{"compound": "Hf2VNiSi4", "space_group": "Pmm2", "system": "on the lattice of Hf2TiNiSi4", "method": "LDA", "D(E) averaged from about 0.2 eV below to about 0.2 eV above EF [states/eV per atom]": 0.610}
{"compound": "tetragonal CuMn₂Hf", "space_group": "P4/mmm, tetragonal", "method": "PBEsol", "softest optical mode frequency at q = 0 (negative if unstable) [cm-1]": 130.8}
{"compound": "rhombohedral Sb₂Te₃", "space_group": "R3̄c, rhombohedral", "system": "+1% axial strain in the [11̄00] direction", "method": "r2SCAN", "atomic volume [Å^3/atom]": 36, "experiment": "unstrained Sb2Te3 (R-3m): volume 31.97 Å³/atom (302 K, diffraction)"}
{"compound": "hexagonal W₃Se₄", "space_group": "P6₃/m, hexagonal", "method": "PET-OMat-S (machine-learned potential)", "E_form [eV per atom]": -0.1}
{"compound": "argutite (GeO₂)", "method": "PBEsol", "remark": "doubtful: two programs disagree under PBEsol", "relative total energy (C2/m phase taken as zero) [meV per atom]": -134.0}
{"compound": "tetragonal Au₄CoRu₄", "space_group": "I4/mmm, tetragonal", "system": "(100) biaxial strain, ε∥ = -3.6%, ε⊥ = 0", "method": "HSE06", "magnetic moment per atom [μB per atom]": 0.7}
{"compound": "orthorhombic ordered Ge₀.₅Si₀.₅O₂", "space_group": "Fdd2, orthorhombic", "system": "+3% axial strain in the [001] direction", "method": "GLLB-SC", "conduction-band effective mass [mₑ]": 0.55}
{"compound": "monoclinic C₂H₁₀BN", "space_group": "P2₁/c, monoclinic", "method": "LDA", "conduction-band effective mass [mₑ]": 1.52}
{"compound": "C2H7N3O2", "space_group": "P-1", "system": "+1.2% biaxial strain in the (010) plane", "method": "r2SCAN", "hole effective mass (harmonic mean over directions) [mₑ]": 4.182}
{"compound": "tetragonal ZrSeS", "space_group": "P4̄m2, tetragonal", "system": "-0.5% axial strain in the [100] direction", "method": "N12", "atomic volume [Å^3/atom]": 24}
{"compound": "tetragonal TaTiRuO₆", "space_group": "P4₂nm, tetragonal", "method": "r2SCAN", "E_form [eV per atom]": -2.6}
{"compound": "trigonal In₃BN₂P₂", "space_group": "P3m1, trigonal", "system": "-2.4% equibiaxial strain in (0001)", "method": "TPSS", "D(E) averaged from about 0.2 eV below to about 0.2 eV above EF [states/eV per atom]": 0.118}
{"compound": "cubic Au₂MnLi", "space_group": "Fm3̄m, cubic", "system": "up-up-down-down antiferromagnetic order", "method": "LDA", "largest on-site spin moment [Bohr magnetons]": 3.699}
{"compound": "tetragonal Ni₂Fe₅Mn", "space_group": "I4/mmm, tetragonal", "method": "MEAM (force field)", "atomic volume [Å^3/atom]": 12}
{"compound": "monoclinic InHg₂CuS₄", "space_group": "Cm, monoclinic", "system": "-3.6% equibiaxial strain in (100)", "method": "PBEsol", "calculated band gap [eV]": 0.0}
{"compound": "orthorhombic Co₆RhRu", "space_group": "Pmm2, orthorhombic", "system": "+2% equibiaxial strain in (001)", "method": "WC", "calculated band gap [eV]": 0.0}
{"compound": "tetragonal Au₆LaSi₂", "space_group": "P4/mmm, tetragonal", "system": "(001) biaxial strain, ε∥ = +1.6%, ε⊥ = 0", "method": "r2SCAN+rVV10", "D(E) averaged from about 0.2 eV below to about 0.2 eV above EF [states/eV per atom]": 0.369, "elastic strain energy [meV per atom]": 7.062, "average in-plane stress (tensile positive) [GPa]": 3.652}
{"compound": "rhombohedral SnIn₂MnO₆", "space_group": "R3, rhombohedral", "system": "+3% equibiaxial strain in (101̄0)", "method": "r2SCAN", "length of lattice vector c [Å]": 14.92, "calculated density [g/cm^3]": 6.462, "avg. NN distance rNN [Å]": 2.100, "shortest Mn–neighbor distance in the first coordination shell [Å]": 2.107, "d_max from Mn to its first coordination shell [Å]": 2.438, "lattice strain perpendicular to the (101̄0) planes [%]": -2.606}
{"compound": "hexagonal GaRe₂C", "space_group": "P6₃/mmc, hexagonal", "method": "RPA@r2SCAN", "E_form [eV per atom]": 0.3}
{"compound": "tetragonal RuLuSr₂O₆", "space_group": "P4/mmm, tetragonal", "method": "PBEsol+DMFT", "remark": "not the ground state", "largest lasting magnetic moment of any d shell in the paramagnetic regime [Bohr magnetons]": 2.258, "instantaneous d-shell moment (maximum over sites) [Bohr magnetons]": 2.600}
{"compound": "monoclinic Ni₈Pt₂Co", "space_group": "C2/m, monoclinic", "system": "+1% equibiaxial strain in (010)", "method": "PBEsol", "atomic volume [Å^3/atom]": 11}
{"compound": "LaY5As6", "space_group": "C2/m", "system": "+1% biaxial strain in the (010) plane", "method": "r2SCAN", "D(E) averaged from about 0.4 eV below to about 0.4 eV above EF [states/eV per atom]": 0.083, "elastic strain energy [meV per atom]": 2.538, "average in-plane stress (tensile positive) [GPa]": 1.611}
{"compound": "hexagonal ordered Hf₀.₅Ti₀.₅As₀.₅Sb₀.₅", "space_group": "P6₃mc, hexagonal", "method": "PET-MAD-S 1.6 (machine-learned potential)", "B0 [GPa]": 97}
{"compound": "ScB12", "space_group": "Fm-3m", "system": "at 3 GPa", "method": "WC", "calculated band gap [eV]": 0.0, "experiment": "ScB12 (phase not stated) at ambient pressure: band gap 0 eV (a metal, no gap)"}